Crystal, Space group, Functional, Remark, Result, measured
Mn5Si, Cmmm, DFT (LDA), -, total magnetic moment per atom 0.50 μ_B/atom, -
TiTaSi, P4/nmm, DFT (r2SCAN), -, theoretical density 8.608 g/cm3; mean nearest-neighbour distance 2.604 Å; length of lattice vector a 3.738 Å; lattice parameter c 7.091 Å; avg. NN distance at the Ta site (8 neighbors) 2.674 Å, -
YAl3Si2O10, Pnn2, DFT (r2SCAN), -, atomic volume 12.1 Å³ per atom, -
CoNiCuIn, Pmmm, DFT (r2SCAN), -, theoretical density 9.231 g/cm3; mean nearest-neighbour distance 2.622 Å; average distance from Ni to its 12 nearest neighbors 2.661 Å; average distance from Co to its 12 nearest neighbors 2.661 Å, -
Na2HgBi, Cmcm, optB86b-vdW, -, computed bandgap energy 0.00 eV, -
luzonite-type InGa3P4, P-43m, SG4, -, softest optical mode frequency at q = 0 (negative if unstable) 75.99 cm^-1, -
Ca2MoInN, P4/mmm, PET-OMat-S (machine-learned potential), without LO-TO splitting, highest phonon wavenumber at q = 0 (without LO–TO splitting) 451 cm^-1, -
epsilon-Ti2N, P42/mnm, TM, -, heat of formation -1.39 eV per atom, formation enthalpy -397.4 kJ/mol (handbook value quoted as experimental)